Ba<sub>3</sub>As<sub>5</sub>PN<sub>8</sub>O<sub>6</sub> in P1, triclinic by DFT (PBEsol) (remark: doubtful: the cell isn't fully relaxed) → calculated band gap 3.1 eV
Al3NP2 in Imm2 by HSEsol → calculated band gap 1.0 eV
CaZn<sub>2</sub>PI<sub>3</sub> in Pm, monoclinic by evGW0@r2SCAN → calculated band gap 4.0 eV
scheelite ScVO<sub>4</sub>, +1.5% biaxial strain in the (001) plane by DFT (PBEsol) → calculated band gap 2.4 eV [measured: unstrained ScVO4 (I41/amd): optical gap = 3.49 eV (77 K, lowest band of the luminescence excitation spectrum)]
PbCd<sub>3</sub>Se<sub>2</sub>S<sub>2</sub> in C2, monoclinic, +3% shear strain between [001] and [010] by B3LYP → calculated band gap 2.6 eV
NaAgF2 in P21/m by HSE06 hybrid DFT → calculated band gap 2.5 eV
infinite-layer LaNiO<sub>2</sub>, -2% biaxial strain in the (100) plane by HSE06 hybrid DFT → calculated band gap 0.0 eV
ordered Ba<sub>0.5</sub>Sr<sub>0.5</sub>Bi<sub>5</sub> in C2/m, monoclinic, +6.75% shear strain between [010] and [100] by r2SCAN meta-GGA (remark: doubtful: it relaxed to a cell whose proportions differ from the given one's by over 8%) → calculated band gap 0.0 eV
3C-AlN, +0.75% uniaxial strain along [111] by HSE06 hybrid DFT → calculated band gap 4.6 eV [measured: unstrained AlN (zinc blende, F-43m): band gap = 5.34 eV (indirect)]
SrCaF4 in I41/amd by HSE06 hybrid DFT → calculated band gap 9.1 eV
potassium copper selenide KCuSe in Cmcm, orthorhombic by HSE12s → calculated band gap 2.7 eV
magnesium zinc oxide Mg<sub>4</sub>Zn<sub>3</sub>O<sub>7</sub> in I4/mmm, tetragonal, -1.5% biaxial strain in the (001) plane by HSE06 hybrid DFT → calculated band gap 3.6 eV
Al<sub>3</sub>As<sub>2</sub>Sb in P3m1, trigonal by HSE06 hybrid DFT → calculated band gap 1.4 eV
indium gallium aluminum arsenide In<sub>2</sub>GaAlAs<sub>4</sub> in P-4m2, tetragonal, on the lattice of In2GaAlSb4 by SCAN0 (remark: doubtful: the run may have ended in a false, metastable or unconverged electronic or spin state) → calculated band gap 0.7 eV
potassium sodium thallium iodide KNaTl<sub>2</sub>I<sub>4</sub> in P2/m, monoclinic by revM11 → calculated band gap 7.7 eV
TaW2Si6 in C222 by HISS → calculated band gap 0.0 eV
AuNiIn in F-43m, on the lattice of AuAgIn by LDA+SOC → calculated band gap 0.0 eV
Sb<sub>2</sub>S<sub>2</sub>Te in R-3m, rhombohedral, +0.75% biaxial strain in the (0001) plane by HSE06+D3(BJ) → calculated band gap 1.1 eV
In5P4Sb in I-4 by r2SCAN+D4 → calculated band gap 0.8 eV
InAl<sub>4</sub>P<sub>3</sub>As<sub>2</sub> in Imm2, orthorhombic by HSE06 hybrid DFT → calculated band gap 2.2 eV
Sr3CdC4N8 in R-3m by DFT (PBEsol) → calculated band gap 2.8 eV
Cd<sub>3</sub>SnSeTe<sub>3</sub> in R3m, rhombohedral, on the lattice of Cd3ZnSeTe3 by r2SCAN meta-GGA → calculated band gap 0.5 eV
GaAlPSb in P-4m2, tetragonal, at 3 GPa by MS0 → calculated band gap 0.8 eV
intermetallic Sc<sub>2</sub>HfIr<sub>2</sub> in P-3m1, trigonal by HSEsol → calculated band gap 0.0 eV